Computed values

Within PBE, hexagonal Sn (space group No. 178) is found to have a magnetic moment of 0.00 Bohr magnetons per atom.
Within r2SCAN, monoclinic Fe2Mn2Se5 (space group No. 8) is found to have a magnetic moment of 0.00 Bohr magnetons per atom.
CsCl-type CsBr (space group Pm-3m) was studied in rev-vdW-DF2, where its magnetic moment equals 0.00 Bohr magnetons per atom.
Within r2SCAN+U, AgMoF6 (space group P42/mcm) (remark: the magnetic order is undecided) is found to have a magnetic moment of 0.12 Bohr magnetons per atom.
tetragonal ZnBe2Cu3 (space group No. 123) was studied in r2SCAN, where its magnetic moment equals 0.00 Bohr magnetons per atom.
orthorhombic TlLiS2 (space group No. 33) was studied in r2SCAN, where its magnetic moment equals 0.00 Bohr magnetons per atom.
Within PBE, cubic ThTl2Cl6 (space group No. 227) is found to have a magnetic moment of 0.00 Bohr magnetons per atom.
orthorhombic BiAuCa2 (space group No. 63) was studied in r2SCAN, where its magnetic moment equals 0.00 Bohr magnetons per atom.
Within r2SCAN+U+rVV10, monoclinic VCl4 (space group No. 13) (remark: the magnetic order is undecided) is found to have a magnetic moment of 0.20 Bohr magnetons per atom.
rhombohedral Cu3K3PN (space group No. 160) was studied in HSEsol, where its magnetic moment equals 0.00 Bohr magnetons per atom.
Within r2SCAN+rVV10, tetragonal Ti2Y2O5S2 (space group No. 139) is found to have a magnetic moment of 0.00 Bohr magnetons per atom.
Experimentally, Mn3As2 (C2/m) has a net moment of 0.198 μB/atom (in a field of 10 kOe, at a low temperature, by magnetometry, on a powder). orthorhombic Mn3As2 (space group No. 26) was studied in r2SCAN, where its magnetic moment equals 0.00 Bohr magnetons per atom.
PtS2 (space group Pbca) was studied in r2SCAN+D4, where its magnetic moment equals 0.00 Bohr magnetons per atom.
Within r2SCAN, monoclinic CuRbF3 (space group No. 15) (remark: the magnetic order is undecided) is found to have a magnetic moment of 0.00 Bohr magnetons per atom.
orthorhombic RuFe2V3Sb3 (space group No. 44) was studied in r2SCAN+rVV10, where its magnetic moment equals 0.00 Bohr magnetons per atom.
cubic BiTl2Na (space group No. 225) was studied in r2SCAN, where its magnetic moment equals 0.00 Bohr magnetons per atom.